Crystal & Space group & measured & Functional & Remark & Result \\
\hline
L21 Co$_2$FeGa & - & a = 5.737 Å (L2_1) & r2SCANh & - & lattice parameter along the a axis 5.677 Å \\
orthorhombic Ca$_2$Ge & - & a = 7.734, b = 4.834, c = 9.069 Å (diffraction, on the paper's own axes) & BLYP & - & lattice parameter along the a axis 7.817 Å; b 4.880 Å; cell parameter along the c axis 9.142 Å \\
CsTmCdTe$_3$ & Cmcm, no. 63 & a = 4.457, b = 16.824, c = 11.696 Å (293 K, diffraction, on the paper's own axes) & BEEF-vdW & - & lattice parameter along the a axis 4.543 Å; b 17.439 Å; cell parameter along the c axis 11.904 Å \\
beta-NaFeO2-type LiGaS$_2$ & - & a = 6.516, b = 7.864, c = 6.221 Å (powder X-ray diffraction, on the paper's own axes) & optB86b-vdW & - & lattice parameter along the a axis 6.543 Å; b 7.851 Å; cell parameter along the c axis 6.254 Å \\
Sm$_2$Ti$_2$O$_5$S$_2$ & I4/mmm, no. 139 & a = 3.819, c = 22.964 Å (diffraction) & HSEsol & - & lattice parameter along the a axis 3.779 Å; cell parameter along the c axis 22.818 Å \\
Sc5Si3 & P63/mcm & a = 7.861, c = 5.812 Å (Mn5Si3 type) & RPBE & - & lattice parameter along the a axis 7.956 Å; cell parameter along the c axis 5.889 Å \\
AuCu3-type TmPt$_3$ & - & a = 4.04 Å (diffraction) & OFR2 & - & lattice parameter along the a axis 4.037 Å \\
alpha-BeCl$_2$ & Ibam, no. 72 & a = 5.285, b = 9.807, c = 5.227 Å (diffraction, on the paper's own axes) & r²SCAN & - & lattice parameter along the a axis 5.415 Å; b 10.062 Å; cell parameter along the c axis 5.238 Å \\
L21 Co$_2$TiSi & - & a = 5.77 Å & revPBE & - & lattice parameter along the a axis 5.781 Å \\
NaInO2 & R-3m & a = 3.235, c = 16.35 Å (CsCl2I type) & LDA & - & lattice parameter along the a axis 3.207 Å; cell parameter along the c axis 16.032 Å \\
chalcopyrite CuAlS2 & I-42d & a = 5.323, c = 10.44 Å (chalcopyrite, 298 K) & vdW-DF-cx & - & lattice parameter along the a axis 5.283 Å; cell parameter along the c axis 10.483 Å \\
Mg$_2$Pb & Fm$\bar{3}$m, no. 225 & a = 6.81 Å (cF12) & revTPSS & - & lattice parameter along the a axis 6.851 Å \\
orthorhombic YFeO$_3$ & - & a = 5.576, b = 7.6, c = 5.28 Å (powder XRD, on the paper's own axes) & r2SCAN+D4 & - & lattice parameter along the a axis 5.591 Å; b 7.583 Å; cell parameter along the c axis 5.258 Å \\
LuNi & Pnma, no. 62 & - & AM05 & - & lattice parameter along the a axis 6.817 Å; b 4.015 Å; cell parameter along the c axis 5.264 Å \\
TiN & - & a = 4.238 Å (rocksalt) & MS2 & - & lattice parameter along the a axis 4.224 Å \\
CsIO$_3$ & R3m, no. 160 & a = 6.605 Å & MS2 & - & lattice parameter along the a axis 6.636 Å; cell parameter along the c axis 8.120 Å \\
monazite-type CePO$_4$ & - & b = 7.025 Å (powder X-ray diffraction, on the paper's own axes) & optB86b-vdW & - & lattice parameter along the a axis 6.473 Å; b 7.032 Å; cell parameter along the c axis 8.219 Å; lattice angle β 126.39 deg \\
alpha-MgH$_2$ & - & a = 4.503, c = 3.012 Å (α, rutile type) & rev-vdW-DF2 & - & lattice parameter along the a axis 4.508 Å; cell parameter along the c axis 3.005 Å \\
α-SrSiO$_3$ & - & a = 12.305, b = 7.129, c = 10.861 Å (single crystal, single-crystal diffraction, on the paper's own axes) & HSEsol & - & lattice parameter along the a axis 12.249 Å; b 7.096 Å; cell parameter along the c axis 10.803 Å; lattice angle β 111.63 deg \\
CsSnI3 & Pnma & a = 10.35, b = 4.763, c = 17.684 Å (300 K, X-ray diffraction, on the paper's own axes) & r2SCAN+D4 & it relaxed far from the starting structure & lattice parameter along the a axis 8.838 Å; b 12.373 Å; cell parameter along the c axis 8.488 Å \\
β-PbO$_2$ & P4$_2$/mnm, no. 136 & a = 4.956, c = 3.387 Å (β, rutile type) & revTPSS & - & lattice parameter along the a axis 5.030 Å; cell parameter along the c axis 3.427 Å \\
rutile FeF2 & P42/mnm & a = 4.7, c = 3.31 Å (rutile) & PBE0 & - & lattice parameter along the a axis 4.720 Å; cell parameter along the c axis 3.310 Å \\
In$_4$(P$_2$S$_6$)$_3$ & P2$_1$/c, no. 14 & - & HSE06 & - & lattice parameter along the a axis 7.598 Å; b 10.601 Å; cell parameter along the c axis 18.392 Å; lattice angle β 105.82 deg \\
double perovskite Ba$_2$MgWO$_6$ & Fm$\bar{3}$m, no. 225 & a = 8.099 Å (powder X-ray diffraction) & r2SCAN+rVV10 & - & lattice parameter along the a axis 8.082 Å \\
TiCl$_4$ & P2$_1$/c, no. 14 & - & optB86b-vdW & - & lattice parameter along the a axis 9.602 Å; b 6.439 Å; cell parameter along the c axis 9.618 Å; lattice angle β 102.09 deg \\
AuCl$_3$ & P2$_1$/c, no. 14 & a = 6.57, b = 11.04, c = 6.44 Å (X-ray cell quoted from Acta Cryst. 11, on the paper's own axes) & rVV10 & - & lattice parameter along the a axis 6.394 Å; b 10.992 Å; cell parameter along the c axis 6.476 Å; lattice angle β 114.27 deg \\
HgCr2Se4 & Fd-3m & a = 10.743 Å (spinel) & PBE+D3 & D3 may have made this false & lattice parameter along the a axis 10.723 Å \\
CaZnOS & P6$_3$mc, no. 186 & a = 3.757 Å (hexagonal) & HSEsol & - & lattice parameter along the a axis 3.726 Å; cell parameter along the c axis 11.256 Å \\
delta-CsPbI$_3$ & - & a = 8.864, b = 12.484, c = 8.578 Å (295 K, diffraction, on the paper's own axes) & LAK & - & lattice parameter along the a axis 10.679 Å; b 4.941 Å; cell parameter along the c axis 18.074 Å \\
V$_2$CAs MAX phase & - & a = 3.11, c = 11.3 Å (MAX phase) & vdW-DF2 & - & lattice parameter along the a axis 3.204 Å; cell parameter along the c axis 11.538 Å \\
V5Si3 & I4/mcm & a = 9.428, c = 4.756 Å (tetragonal, W5Si3 type, high-temperature phase) & HSE06+D3 & - & lattice parameter along the a axis 9.160 Å; cell parameter along the c axis 4.591 Å \\
CrB-type NiB & - & a = 2.925, b = 7.396, c = 2.966 Å (diffraction, on the paper's own axes) & r²SCAN & - & lattice parameter along the a axis 2.921 Å; b 7.312 Å; cell parameter along the c axis 2.966 Å \\